GGA-PBEsol predicts that NbAlN2 (P3m1) (on the lattice of WAlN2) has a product of resistivity and electron mean free path in the ab plane of 15.34 10⁻¹⁶ Ω m² and a ρ × λ parallel to the c axis of 12.39 10⁻¹⁶ Ω m².
DFT-LDA gives ZrB2 (P6/mmm) (on the lattice of TiB2) an electronic density of states near the Fermi level (within about 0.2 eV) of 0.095 states/eV per atom.
GGA-PBEsol gives rock salt KF (+2% biaxial strain in the (001) plane) (remark: without LO-TO splitting) a highest optical phonon frequency at Γ of 198 cm^-1. When unstrained KF (Fm-3m) is measured, the highest zone-centre phonon is 185.8 cm⁻¹.
PET-OMAD-S (machine-learned potential) predicts that Cu3Ni (P-6m2) has a modulus of rigidity (Hill average) of 61.66 GPa, an isotropic Young's modulus in the Voigt–Reuss–Hill (VRH) scheme of 164.8 GPa, a C11 of 261.9 GPa, a C12 of 143.5 GPa, a C13 of 98.97 GPa and a C33 of 302.2 GPa.
GGA-PBEsol gives rock salt ZnO (Fm-3m) (at 3 GPa) a bulk modulus K of 201 GPa. Experimentally, ZnO (Fm-3m) at ambient pressure has a bulk modulus of 191 GPa (powder, 300 K, X-ray P-V-T Birch-Murnaghan fit).
GGA-PBEsol gives MgZnO2 (P-4m2) (-0.8% biaxial strain in the (100) plane) a Poisson's ratio (Hill) of 0.364, a polycrystalline P-wave velocity of 6.674 km s⁻¹, a shear sound speed (polycrystalline) of 3.085 km s⁻¹ and a θD^el of 455.6 K.
r²SCAN gives fcc Ag (at 5 GPa) a mean atomic volume of 16.6 Å³/atom. Measurements on Ag (Fm-3m) at ambient pressure find a volume of 16.87 Å³/atom (diffraction).
DFT-LDA gives AlGaN2 (P-4m2) a theoretical smallest valence-to-conduction band gap at the same k-point of 2.783 eV.
r²SCAN gives HfZrTiN3 (I4mm) an enthalpy of formation of -1.90 eV/atom.
GGA-PBEsol gives α-KHF2 (at 8 GPa) a C33 of 83.87 GPa, a C44 of 17.43 GPa, a Poisson's ratio (Hill) of 0.367, a polycrystalline P-wave velocity of 5.718 km s⁻¹, a shear sound speed (polycrystalline) of 2.623 km s⁻¹ and a θD^el of 393.7 K.
PET-OMat-S (machine-learned potential) predicts that NiB (Cmcm) (at 3 GPa) has a mean atomic volume of 7.9 Å³/atom. Experiment gives NiB (Cmcm) at ambient pressure a volume of 8.02 Å³/atom (diffraction).
GGA-PBEsol gives In2PSb (R-3m) a ρ(300 K) of 32.7 micro-ohm cm.
GGA-PBE gives GaCu2 (I4/mmm) an enthalpy of formation of -0.07 eV/atom.
DFT-LDA gives zinc blende BeSe (at 12 GPa) (remark: without LO-TO splitting) a highest optical phonon frequency at Γ of 606 cm^-1. In the lab, BeSe (F-43m) shows a highest zone-centre phonon of 501 cm⁻¹ (film, Raman scattering).
PET-OMAD-S (machine-learned potential) predicts that VWC (Pmn21) has an enthalpy of formation of -0.36 eV/atom.
DFT-LDA gives CaF2 (Fm-3m) (at 10 GPa) an electron effective mass m* of 0.55 mₑ.
HSE06@PBE predicts that β-cristobalite SiO2 (I-42d) (-1% biaxial strain in the (001) plane) has a theoretical energy gap of 7.68 eV. In experiments on unstrained SiO2 (hexagonal, P3121), the band gap is 8.9 eV (direct).
PET-OMAD-S (machine-learned potential) predicts that BaPb3F8 (Pm-3m) has a modulus of rigidity (Hill average) of 19.60 GPa, an isotropic Young's modulus in the Voigt–Reuss–Hill (VRH) scheme of 54.10 GPa, a max. Γ phonon freq. (computed cell) of 319.2 cm^-1, an energy of mixing ΔE_mix (reference states: PbF2 and BaF2, both in space group Fm-3m) of 2.478 meV atom⁻¹, a Poisson's ratio (Hill) of 0.380 and a polycrystalline P-wave velocity of 3.769 km s⁻¹.
LDA (VWN) gives TaNbC2 (R-3m) a theoretical energy gap of 0.00 eV.
GW (G0W0 from PBE) gives rock salt NaCl (Fm-3m) (-1.6% uniaxial strain along [110]) a theoretical energy gap of 8.05 eV. When unstrained NaCl (NaCl structure, Fm-3m) is measured, the band gap is 8.5 eV (approximate value).
GGA-PBEsol gives AuCu I an electronic density of states near the Fermi level (within about 0.2 eV) of 0.305 states/eV per atom, an average vF of 10.80 10⁵ m/s, a ħω_p (directional average) of 8.271 eV, an ωp (basal plane) of 8.223 eV, a c-axis unscreened plasma energy of 8.366 eV and a direction-averaged resistivity scaling figure of merit (ρ0λ) of 8.167 10⁻¹⁶ Ω m².
DFT-LDA predicts that hcp Ru (at 6 GPa) (remark: without LO-TO splitting) has a highest optical phonon frequency at Γ of 281 cm^-1.
PET-MAD-S 1.6 (machine-learned potential) gives SrCu2Sb2 (P-3m1) a mean atomic volume of 24.8 Å³/atom.
GGA-PBEsol predicts that oldhamite (CaS) has a theoretical energy gap of 2.16 eV. When it is measured, the band gap is 4.43 eV (roughly, an indirect gap between Γ and X, at an unstated temperature).